Simulation summary

[DFT-r2SCAN] monoclinic WMoO6 [P2_1, No. 4], -1% biaxial strain in the (001) plane (remark: doubtful): hole effective mass (harmonic mean over directions) = 1.681 mₑ
[r2SCAN+rVV10] Al2GaBAs4 [P-42m]: hole effective mass (harmonic mean over directions) = 0.209 mₑ
[PBE+D3] monoclinic CaGa4O7 [C2/c, No. 15] (remark: doubtful): hole effective mass (harmonic mean over directions) = 1.761 mₑ
[DFT-PBEsol] rhombohedral RbNbN2 [R-3m, No. 166]: hole effective mass (harmonic mean over directions) = 0.306 mₑ
[DFT-PBE] rhombohedral BaCaF4 [R-3m, No. 166], +1.5% biaxial strain in the (11-20) plane, other dimensions held (remark: doubtful): hole effective mass (harmonic mean over directions) = 3.748 mₑ
[PBE+D3(BJ)] HfSSe [P3m1], +3% biaxial strain in the (0001) plane, other dimensions held: hole effective mass (harmonic mean over directions) = 0.281 mₑ, ΔE vs. the undeformed cell = 18.91 meV/atom, mean biaxial stress (tension positive) = 4.240 GPa
[DFT-PBEsol] orthorhombic hafnium germanate (HfGeO4) [Cmmm, No. 65]: hole effective mass (harmonic mean over directions) = 1.715 mₑ
[DFT-r2SCAN] tetragonal Li2GeWO6 [P4/m, No. 83] (remark: doubtful): hole effective mass (harmonic mean over directions) = 2.027 mₑ
[DFT-PBEsol] cubic scandium aluminate (ScAlO3) [Pm-3m, No. 221]: hole effective mass (harmonic mean over directions) = 0.632 mₑ, ΔE (vs. I4/mcm phase) = 234.0 meV/atom
[DFT-PBE] cubic barium chloride [Fm-3m, No. 225], +1.5% uniaxial strain along [001]: hole effective mass (harmonic mean over directions) = 1.255 mₑ, ΔE vs. the undeformed cell = 0.886 meV/atom, uniaxial stress (tension positive) = 0.615 GPa
[rev-vdW-DF2] tetragonal tungsten trisulphide (WS3) [P-42_1m, No. 113], at 1.5 GPa: hole effective mass (harmonic mean over directions) = 0.770 mₑ
[non-SCC DFTB+LJ (tight binding)] 3R-molybdenum disulphide [R3m, No. 160], +2.4% uniaxial strain along [11-20], other dimensions held: hole effective mass (harmonic mean over directions) = 0.614 mₑ; vs measured: unstrained MoS2 (2H, P63/mmc): hole mass = 0.8 m_e (in the basal plane, 20 K, ARPES)
[DFT-r2SCAN] orthorhombic KScSn2O6 [Pmm2, No. 25] (remark: doubtful): hole effective mass (harmonic mean over directions) = 2.946 mₑ
[revTPSS] orthorhombic Pb3HfTi2O9 [Pmm2, No. 25] (remark: doubtful): hole effective mass (harmonic mean over directions) = 0.534 mₑ
[revPBE+D3(BJ)] monoclinic AgCu2Al3O6 [C2/m, No. 12], -1% biaxial strain in the (001) plane: hole effective mass (harmonic mean over directions) = 1.432 mₑ
[DFT-r2SCAN] trigonal In2AlP2As [P3m1, No. 156], +3% biaxial strain in the (0001) plane, other dimensions held: hole effective mass (harmonic mean over directions) = 0.195 mₑ